Computed values

## CoCu [P-6m2], (11-20) surface, film thickness 6.1 Å
PBEsol results
surface energy γ: 2.33 J/m2

## AlLiS2 [P3m1], Cd-on-Al substitution (Cd_Al), 1-in-9 replacement
PBE+D3(BJ) results
remark: doubtful: it includes the strain energy of another functional's geometry
ΔE_sub: 1.62 eV

## BaSiN2 [Cmce], (001) surface, 11.5 Å film
PBE results
surface energy γ: 1.25 J/m2

## tetradymite-type Sb2SeTe2, Bi-on-Se substitution (Bi_Se), biaxially strained by -0.8% in the ordered crystal's own (0001) plane, 1 out of 7
PBE+D3(BJ) results
theoretical HOMO-LUMO gap: 0.000 eV

## N3NbTiZr [Imm2], (010) surface, film thickness 4.4 Å
PBEsol results
avg. NN distance rNN: 2.137 angstrom
separation of the film's two opposite outermost atomic planes: 2.513 angstrom
minimum interatomic distance: 2.128 angstrom

## WGe2 [I4/mmm], (001) surface, 4.1 Å film
PBEsol results
surface energy γ: 1.73 J/m2

## HfZrNbN3 [Imm2]
PBEsol results
mean atomic volume: 11.2 Å3/atom

## Hf4N7Ti3 [R-3m]
RPBE results
density of states within about 0.4 eV of the Fermi energy: 0.352 states/eV per atom

## HfS4Sn [Imma], (110) surface, film thickness 5.2 Å
LDA results
EA: 5.07 eV

## Ge [P-3m1], P substituting for Ge, 1 in 36
PET-OMAD-S (machine-learned potential) results
ΔE_sub: 0.31 eV

## AlGa4P5 [I-4m2], (100) surface, film thickness 5.8 Å
PBEsol results
EA: 5.14 eV

## antifluorite Li2O, (111) surface, film thickness 10.6 Å
PBEsol results
EA: 0.91 eV

## Hf2O8SiTi [Imm2]
PBEsol results
mh* (harmonic average over directions): 1.768 m0

## AgCl6CsKSb [F-43m]
r²SCAN results
one-third of the trace of the high-frequency dielectric tensor: 4.045
directionally averaged long-wavelength refractive index: 2.011
birefringence Δn (ne − no): 0.000

## Ga5N3As2 [Cm]
PET-OMat-S (machine-learned potential) results
mean atomic volume: 16.0 Å3/atom

## GeSb2Se2Te2, neutral Ge vacancy in a sheet, 28-atom cell
HSE06 results
remark: doubtful
EA: 5.27 eV

## Mo2Ta2S7Se [P3m1], Br substituting for S (site 7 of 7), 1 in 21
optB88-vdW results
remark: doubtful
density of states within about 0.4 eV of the Fermi energy: 0.306 states/eV per atom

## NbO8Sc2Ta [C222]
MACE-MPA-0 (machine-learned potential) results
heat of formation: -3.26 eV atom⁻¹

## β-N4Si3 [P63/m], (0001) surface, film thickness 4.3 Å
HSE06@PBE results
theoretical lowest direct bandgap: 2.849 eV
measured: bulk N4Si3 (Fd-3m): band gap = 5.05 eV

## CdHgZnS3 [P3m1], (11-20) surface, 6.0 Å film
MACE-MPA-0 (machine-learned potential) results
surface energy γ: 0.28 J/m2

## MoS4Ta, 2D slab
PBEsol results
density of states within about 0.4 eV of the Fermi energy: 0.428 states/eV per atom

## thortveitite-type As2Mg2O7, (110) surface, film thickness 10.3 Å
PBE+D3(BJ) results
remark: doubtful: it includes the strain energy of another functional's geometry
surface energy γ: 0.74 J/m2

## NbO10Ta3 [Pm], neutral native Nb interstitial (Nb_i), 28-atom supercell
LDA results
remark: doubtful: the moment doesn't fit the electron count, so bands are partly filled on this k-mesh
net magnetic moment of the simulation cell (spin only): 0.815 μB
highest spin moment of any atom: 0.082 μB

## Ba2Bi3 [Immm], (010) surface, film thickness 11.7 Å
PBEsol results
density of states within about 0.2 eV of the Fermi energy: 0.492 states/eV per atom